{"compound": "ordered Li3SCl0.5I0.5", "space_group": "P4/mmm, No. 123", "method": "PBE", "minimum optical phonon frequency ω_min at the Γ point (imaginary modes negative) [cm⁻¹]": -128.1}
{"compound": "zinc-blende ZnSe", "method": "GW (G0W0 from PBE)", "computed minimum direct energy gap [eV]": 2.292, "measured": "band gap 2.7 eV (bulk)"}
{"compound": "FeCu", "space_group": "R-3m, No. 166", "method": "EAM (force field)", "elastic modulus C44 [GPa]": 31.10, "ν_VRH": 0.381, "polycrystalline P-wave velocity [km s⁻¹]": 4.635, "aggregate shear-wave velocity V_S [km s⁻¹]": 2.032, "θ_D from elastic constants [K]": 299.7}
{"compound": "Ga2CS", "space_group": "P3m1", "method": "PBEsol", "remark": "doubtful", "V/N [Å3/atom]": 16.3}
{"compound": "lithium orthosilicate (Li4SiO4)", "space_group": "P-1, No. 2", "method": "PBE", "remark": "doubtful: it includes the strain energy of another functional's geometry", "formation energy [eV/atom]": -2.32, "measured": "Li4SiO4 (P21/m): formation enthalpy -552.5 kcal/mol (298 K)"}
{"compound": "L12 LaPb3", "space_group": "Pm-3m", "method": "PET-MAD-S 1.6 (machine-learned potential)", "V/N [Å3/atom]": 30.3, "measured": "volume 29.52 Å³/atom (diffraction)"}
{"compound": "manganese chloride (MnCl2)", "system": "two-dimensional (2D) nanosheet", "method": "HSE06", "computed band-gap energy [eV]": 4.65}
{"compound": "Fe5Co3", "space_group": "Im-3m", "system": "+3% biaxial strain in the (111) plane", "method": "EAM (force field)", "V/N [Å3/atom]": 12.0}
{"compound": "silica (SiO2)", "space_group": "I41/amd, No. 141", "method": "revPBE+D3(BJ)", "computed band-gap energy [eV]": 6.25, "measured": "SiO2 (quartz, P3121): band gap 9.0 eV (approximate)"}
{"compound": "cubic Laves phase lanthanum dialuminide", "space_group": "Fd-3m, No. 227", "method": "PBEsol", "formation energy [eV/atom]": -0.49, "measured": "formation enthalpy -36 kcal/mol (298 K)"}
{"compound": "tin dioxide (SnO2)", "space_group": "P42/nmc, No. 137", "method": "PBE", "remark": "doubtful", "mean NN distance [Å]": 2.040, "avg. NN distance at the Sn site (4 neighbors) [Å]": 2.040}
{"compound": "ZnMg5S6", "space_group": "C2/m, No. 12", "system": "+1% axial strain in the [100] direction", "method": "SevenNet-0 (machine-learned potential)", "ΔE vs. the undeformed cell [meV per atom]": 0.528, "uniaxial stress (tension positive) [GPa]": 0.971}